Computed values

epsilon-Ti2N (P4_2/mnm), -1.5% uniaxial strain parallel to [001] by WC -> D(E) averaged from about 0.2 eV below to about 0.2 eV above EF 0.482 states/eV per atom
C5H5NO3S (P2_1/c), at 2 GPa by HSE06+D3(BJ) -> lowest Γ-point phonon frequency excluding acoustic modes (imaginary reported as negative) 23.92 cm-1
ordered Hf0.5Ti1.5N (P4mm) by rSCAN -> D(E) averaged from about 0.2 eV below to about 0.2 eV above EF 0.467 states/eV per atom
Cu9InSn2 (P-6m2) by DFT (LDA) (remark: doubtful: it includes the strain energy of another functional's geometry) -> E_form 0.30 eV/atom
S (P-1) by r2SCAN+D3(BJ) -> maximum distance from S to its first-shell neighbors 2.055 Å
Mn2V3AlS8 (R-3m) by DFT-PBEsol -> volume per atom 17.3 Å³/atom
Zr3InN (Pm-3m), -3% strain along [001], no Poisson relaxation by HSE03 -> computed band gap 0.00 eV
SrTlO6I (P312), -3% strain along [1-100], no Poisson relaxation by DD-r2SCANH -> computed band gap 4.81 eV
ordered Ba1.5Sr0.5Ti2O5 (I4/mmm) by HISS -> D(E) averaged from about 0.4 eV below to about 0.4 eV above EF 0.130 states/eV per atom, largest on-site spin moment 0.206 μB
TaAs (Cmcm) by AM05 -> D(E) averaged from about 0.4 eV below to about 0.4 eV above EF 0.476 states/eV per atom
BaSn3O4 (P-62c) by PBEsol+D3(BJ) (remark: doubtful: it includes the strain energy of another functional's geometry) -> E_form -1.82 eV/atom
Sr2Au6In (Fm-3m), at 1.5 GPa by r2SCAN-L -> volume per atom 23.9 Å³/atom
ZrNbMn2 (I4_1/amd), AFM stacking of FM (110) layers by BEEF-vdW (remark: doubtful: it includes the strain energy of another functional's geometry) -> energy difference ΔE with respect to the ferromagnetically initialised state 3.62 meV per Mn atom
In3S4 (C2/m) by MS0 -> volume per atom 23.3 Å³/atom; vs observed: In3S4 (Fd-3m): volume = 22.02 Å³/atom (diffraction)
Ag4Cu5 (I4/mmm) by DFT-r2SCAN -> E_form 0.05 eV/atom
RbY2TlSe4 (P-6m2), +2% (11-20) biaxial strain by DFT-PBEsol (remark: doubtful) -> electron effective mass 0.68 m_0
BiO2 (P42/mnm), started as Imma by DFT-HSE06 (remark: doubtful: it includes the strain energy of another functional's geometry) -> E_form -0.83 eV/atom
Ir8Te5S7 (P1), -1.2% biaxial strain in the (001) plane by DFT-r2SCAN -> maximum distance from Te to its first-shell neighbors 2.661 Å, strain perpendicular to the (001) plane 0.770 %
LiMgPdSn-type CrFeCoGe by DFT-PBEsol -> elastic stiffness constant C12 227.8 GPa, elastic stiffness constant C44 138.5 GPa, largest on-site spin moment 1.693 μB, MAE (positive for easy axis) 0.000 meV/atom, magnetocrystalline anisotropy energy density (positive for an easy axis) 0.000 MJ/m³, orbital magnetic moment of the most magnetic element -0.008 μB
ordered Na0.5Li0.5BaNb2O6 (I4/mmm), at 6 GPa by DFT-r2SCAN -> volumetric strain -3.790 %
Sc4AsTe4 (I4/m) by vdW-DF-C09 -> D(E) averaged from about 0.2 eV below to about 0.2 eV above EF 0.417 states/eV per atom
ordered In0.625Ga0.375Se (Pm) by DFT-PBEsol -> E_form -0.46 eV/atom
Ge2HgS2Te (P-3m1), at 3 GPa by PET-MAD-S 1.6 (machine-learned potential) -> volume per atom 21.5 Å³/atom
Ga4N2AsSb (P3m1) by DFT-PBEsol -> volume per atom 16.9 Å³/atom
VNiSi (P-62m) by AM05 (remark: not the ground state) -> magnetic moment per atom 0.10 μB per atom
MnFeCo4Ga2 (P4/mmm) by DFT (LDA) -> K0 240 GPa
FeS2I (C2/m), +1.5% (001) biaxial strain by DFT-PBEsol -> length of lattice vector a 6.104 Å, cell parameter along the b axis 3.529 Å, c lattice constant 7.634 Å, calculated density 5.177 g cm⁻³, mean nearest-neighbour (NN) spacing 2.372 Å, shortest Fe–neighbor distance in the first coordination shell 2.276 Å
CoAg7 (Fm-3m) by rVV10 (remark: not the ground state) -> volume per atom 17.5 Å³/atom
NbRu3 (I4/mmm) by DFT-PBEsol -> volume per atom 14.3 Å³/atom
AlNb2Mo (P4/mmm) by RPA@r2SCAN -> ΔE relative to Immm -28.43 meV/atom
TlLiHgTe2 (I-4m2) by MS0 (remark: doubtful) -> electron effective mass 0.13 m_0
FeIr8 (I4/mmm) by PBEsol+SOC -> computed band gap 0.00 eV